Crystal  Symmetry  System  Method  Result  experiment
tetragonal Sr2NiWO6  -  +1% [001] uniaxial strain  CHGNet 0.3.0 (machine-learned potential)  volume 13 Å³/atom  unstrained Sr2NiWO6 (I4/m): volume = 12.22 Å³/atom (diffraction)
BaPbHgO2Br2  Cm  -  PBEsol  calculated smallest direct gap 2.725 eV  -
Sr2Cu3O5  Cmmm  -0.8% [100] uniaxial strain  HSE06  density of states within about 0.2 eV of the Fermi level 0.233 states/eV per atom; energy relative to the unstrained cell 0.006 meV/atom; uniaxial stress, positive in tension -0.197 GPa  -
Rb2AsGeH  P21/m  -  PET-MAD-S 1.6 (machine-learned potential)  shear modulus (Hill average) 14.64 GPa; Young's modulus (Hill average) 36.09 GPa; Poisson's ratio (Hill average) 0.233; longitudinal speed of sound in a polycrystal 3.353 km/s; transverse speed of sound in a polycrystal 1.979 km/s; elastic Debye temperature 214.0 K  -